Na2FeCdAs2 (space group P-4m2, No. 115), (100)-layered antiferromagnetic order / DFT (PBE) / magnetic moment: 0.0 μB/atom
HfVSe4, isolated sheet, biaxial in-plane strain ε = +4% / DFT (PBEsol) / magnetic moment: 0.2 μB/atom
elemental iron (space group Im-3m, No. 229), biaxially strained by +1.6% in the (001) plane, cell otherwise fixed / DFT (r2SCAN) / magnetic moment: 2.5 μB/atom; vs experiment: unstrained Fe (Im-3m): saturation moment per atom = 2.22 μB (ground state)
TiCoBi (space group F-43m, No. 216), lattice parameters set to ZrCoBi values / rSCAN / magnetic moment: 0.0 μB/atom
Fe2CoNi (space group Pmmm, No. 47), uniaxial [010] strain of +1%, laterally clamped / DFT (PBEsol) / magnetic moment: 1.8 μB/atom
VAu7 (space group Fm-3m, No. 225) / DFT (PBEsol) / magnetic moment: 0.4 μB/atom
MnPdF4 (space group Cmmm, No. 65), (110)-layered antiferromagnetic order / DFT (PBEsol) / magnetic moment: 0.0 μB/atom
FePd (space group R-3m), at 1.5 GPa / DFT (PBEsol) / magnetic moment: 1.6 μB/atom; vs experiment: Fe0.5Pd0.5 (alloy, Fm-3m) at ambient pressure: saturation moment per atom = 1.586 μB